| crystal | space group | functional | remark | E_f [eV per atom] | lab value |
|---|---|---|---|---|---|
| ordered Sc0.5Ga0.5N | R3m | PBEsol | - | -1.09 | - |
| defect chalcopyrite HgAl2Te4 | - | PET-OMAD-S (machine-learned potential) | - | -0.34 | - |
| ZrTi2C3 | P-3m1 | r2SCAN | - | -0.99 | - |
| HfTaCN | P3m1 | revPBE | - | -0.98 | - |
| SrPb3Te4 | Pm-3m | PBE | - | -0.73 | - |
| Na2HgSe2 | I4/mmm | PBE | - | -0.76 | - |
| scheelite-type SrMoO4 | I41/a | r2SCAN | doubtful: it includes the strain energy of another functional's geometry | -2.79 | formation enthalpy -370 kcal/mol (298 K) |
| TiTaCN | P3m1 | PBEsol | - | -1.14 | - |
| Cu3Au-type Pt3Sn | - | PET-OMAD-S (machine-learned potential) | - | -0.40 | formation enthalpy -200 kJ/mol (give or take 0.022, at 298 K, by direct calorimetry) |
| NbIr | P4/mmm | PBEsol | - | -0.53 | - |
| Ga2BAs2Sb | I-4m2 | r2SCAN | - | -0.01 | - |
| TiZr2N3 | I4/mmm | MACE-MPA-0 (machine-learned potential) | - | -1.70 | - |
| In2AlAsSb2 | I-4m2 | r²SCAN+rVV10 | doubtful: it includes the strain energy of another functional's geometry | -0.25 | - |
| GaYN2 | P-4m2 | PBE | doubtful: it includes the strain energy of another functional's geometry | -0.82 | - |
| zinc metasilicate ilmenite | - | PBE | doubtful: it includes the strain energy of another functional's geometry | -2.10 | ZnSiO3 (phase not stated): formation enthalpy -306.95 kcal/mol (298 K) |
| ordered CdTe0.5Se0.5 | Cm | PET-OMAD-S (machine-learned potential) | - | -0.46 | - |